Calculated properties

Ag6InSn (P4/mmm), +2% biaxial strain in the (100) plane by LDA (VWN) => calculated band-gap energy 0.00 eV
AlB7N8 (Imm2), under 8 GPa pressure by PBE+D3(BJ) => calculated band-gap energy 2.76 eV
RbNaH2O2 (Pm) by MS2 => calculated band-gap energy 2.98 eV
beta-trisilicon tetranitride (P6_3/m), (11-20) plane strained biaxially by +0.8% by HSE06@PBE => calculated band-gap energy 5.63 eV [measured: unstrained Si3N4 (amorphous): band gap 5.0 eV (stoichiometric)]
PbTe (Pm-3m) by RPBE => calculated band-gap energy 0.00 eV [measured: PbTe (phase not stated): band gap 0.31 eV (300 K, at L point)]
GeTi3O8 (C2) by hybrid DFT (HSE06) => calculated band-gap energy 5.10 eV
TaMoPt2 (Pmm2) by PBEsol+SOC => calculated band-gap energy 0.00 eV
InGaAl2As3Sb (P2_1) by GLLB-SC => calculated band-gap energy 1.42 eV
ZrTa5C6 (P-3m1), +1% uniaxial deformation along [11-20] by DFT (r2SCAN) => calculated band-gap energy 0.00 eV
Ba2PbSb2 (Cmc2_1) by PBE0@PBE => calculated band-gap energy 1.00 eV
HfGe2TiO8 (C2/m), (010) plane strained biaxially by -2% by DFT-PBEsol => calculated band-gap energy 1.44 eV
Ba2ZrSnO6 (Fm-3m) by DFT-PBE => calculated band-gap energy 3.68 eV [measured: BaZr0.5Sn0.5O3 (alloy, Pm-3m): band gap 4.2 eV (UV-vis diffuse reflectance at room temperature)]